Simulation summary

At the r²SCAN+D3(BJ) level, W2VC2Si [Cm] shows a computed bandgap of 0.00 eV.
According to HISS, AgCuSiTe4Zn [#82] has a computed bandgap of 1.32 eV.
At the hybrid DFT (HSE06) level, Sc2PN [P4/mmm] shows a computed bandgap of 0.00 eV.
At the DFT (r2SCAN) level, Y2ZrIr3 [P-3m1] shows a computed bandgap of 0.00 eV.
At the hybrid DFT (HSE06) level, HgMgTe2 [#31] (at 2 GPa) shows a computed bandgap of 1.47 eV.
As measured, unstrained GeS2 (amorphous) has an optical gap of 3.2 eV (298 K, approximate). According to PBE0, germanium disulfide [#43] (+4.5% shear strain between [001] and [010]) has a computed bandgap of 4.32 eV.
According to rVV10, W2Ti2S7Se [P3m1] has a computed bandgap of 0.00 eV.
At the optPBE-vdW level, Ag2HgGeS2Te2 [C2] (remark: doubtful: the gap is so narrow that the bands may be crossed or inverted) shows a computed bandgap of 0.11 eV.
According to hybrid DFT (HSE06), Br2I4InK2Sc [#2] (on the lattice of Rb2ScInI4Br2) has a computed bandgap of 3.01 eV.
According to MS-B86bl, BaGa2MgZn [#119] has a computed bandgap of 0.00 eV.
Experiment gives AlGa3N4 (alloy, P63mc) a band gap of 3.95 eV (film, 106 nm, 300 K, spectroscopic ellipsometry). At the PBE0-1/3 level, AlGa3N4 [#6] shows a computed bandgap of 5.20 eV.
At the HSEsol level, AlCuMo [#69] (on the lattice of RuCuAl) shows a computed bandgap of 0.00 eV.
At the r²SCAN+D3(BJ)-ATM level, dichlorodifluoromethane [#43] shows a computed bandgap of 6.05 eV.
At the DFT (r2SCAN) level, NbZrGe2As2 [P4mm] (on the lattice of HfZrGe2As2) shows a computed bandgap of 0.00 eV.
According to DFT (PBEsol), Mo2NiRu3 [#156] (+1.5% shear strain between [11-20] and [1-100]) has a computed bandgap of 0.00 eV.
Experiment gives unstrained SnSe2 (CdI2 type (C6), P-3m1) a band gap of 1.0 eV (indirect). According to DFT (r2SCAN), tin diselenide [#166] (on the lattice of ZrSe2) has a computed bandgap of 0.56 eV.
At the HSEsol level, SmNi2P2 [Fmmm] shows a computed bandgap of 0.00 eV.
According to hybrid DFT (HSE06), GeSi3 [#12] has a computed bandgap of 1.07 eV.
At the DFT-LDA level, S6Sn2V [#148] (on the lattice of ZrSn2S6) shows a computed bandgap of 0.00 eV.
According to HSE06+D3(BJ), AlGaMg3Se6 [#160] (+3% uniaxial strain along [1-100], other dimensions held) has a computed bandgap of 0.47 eV.
As measured, ZrO2 (phase not stated) has a band gap of 5.8 eV (gate oxide). According to hybrid DFT (HSE06), ZrO2 [Pca21] has a computed bandgap of 5.52 eV.
At the WC level, AsCa2Pd3 [#166] shows a computed bandgap of 0.00 eV.
At the LAK level, Ba2FeLaO6 [#225] (on the lattice of Ba2ScFeO6) shows a computed bandgap of 1.34 eV.
At the hybrid DFT (HSE06) level, Re2Se3Te [#187] shows a computed bandgap of 0.00 eV.